Crystal, Space group, Case, Method, Remark, Result, lab value
HgO, "C2, monoclinic", -, rev-vdW-DF2, -, volume 17 Å³/atom, HgO (Imm2): volume 16.13 Å³/atom (diffraction)
ordered Ta2.5Nb0.5Rh, "P-4m2, tetragonal", "neutral Ta vacancy (VTa) (site 1 of 2), 32-atom simulation cell", hybrid DFT (HSE06), -, density of states within about 0.4 eV of the Fermi level 0.528 states/eV per atom, -
CaCu2La2O6, "I4/mmm, tetragonal", "(101) surface plane, film thickness 7.4 Å", hybrid DFT (HSE06), doubtful: it includes the strain energy of another functional's geometry, surface energy 0.9 J/m2, -
AlAuNiZr, "P-3m1, trigonal", "(10-10) surface plane, film thickness 7.4 Å", hybrid DFT (HSE06), -, density of states within about 0.2 eV of the Fermi level 0.520 states/eV per atom, -
AlCuSc2, "P4/mmm, tetragonal", -, DFT (PBEsol), -, bulk modulus 88 GPa, -
Bi12O20Sn, "I23, cubic", -, hybrid DFT (HSE06), -, formation energy -1.1 eV/atom, -
BaGa4Pt2Rh, "R-3m, rhombohedral", "Pd-for-Rh substitution (PdRh), 1/4 substitution", DFT (r2SCAN), -, lattice constant a 4.278 Å; lattice constant c 29.24 Å; mean distance from the doped site to its 8 nearest neighbours 2.662 Å; change in volume per atom 0.672 %, -
As3GaIn4P2, "C2, monoclinic", -, DFT (PBEsol), -, bulk modulus 63 GPa, -